A (10-10) film of BaO (thickness of about 8 Å, with substitution of the outermost Ba by Sr) was studied in HSE06 hybrid DFT, where its theoretical smallest direct gap equals 2.993 eV.

A (010) slab of InLiMgO3 [Imm2] (10.7-Å-thick slab) was studied in HSEsol, where its theoretical smallest direct gap equals 3.725 eV.

Within HSEsol, a sheet of P2S6Ti [R3] (number of layers: 1) is found to have a theoretical smallest direct gap of 2.354 eV.

Within r2SCAN meta-GGA, a (100) slab of CdHg2S3 [Imm2] (8.3-Å-thick slab) is found to have a theoretical smallest direct gap of 1.299 eV.

ordered Si0.5Ge0.5 [P21/m] was studied in HISS, where its theoretical smallest direct gap equals 1.368 eV.

The (11-20) surface of Hg2Zn2SeTe3 [P3m1] (4.4 Å film) was studied in EV93, where its theoretical smallest direct gap equals 2.027 eV.

Within r2SCAN meta-GGA, AlGaNSb [Cc] is found to have a theoretical smallest direct gap of 1.080 eV.

Within HSE12s+SOC, a (100) slab of AlGaS4Sr [P4/nbm] (11.0-Å-thick slab) is found to have a theoretical smallest direct gap of 4.062 eV.

A (100) slab of AuOY [P4/nmm] (5.7-Å-thick slab) was studied in HISS+SOC, where its theoretical smallest direct gap equals 0.713 eV.

The (010) surface of MgTe [Pmmn] (7.0 Å film) was studied in HISS+SOC, where its theoretical smallest direct gap equals 3.220 eV. As measured, bulk MgTe (F-43m) has a band gap of 3.5 eV (quoted in the Experimental column of Table 1).

Within HSE12s, a (100) slab of Ag2GeHgTe4 [I-42m] (15.8-Å-thick slab) is found to have a theoretical smallest direct gap of 1.058 eV.

The (001) surface of ZrF4 [P21/c] (15.3 Å film) was studied in HSE06 hybrid DFT, where its theoretical smallest direct gap equals 7.082 eV.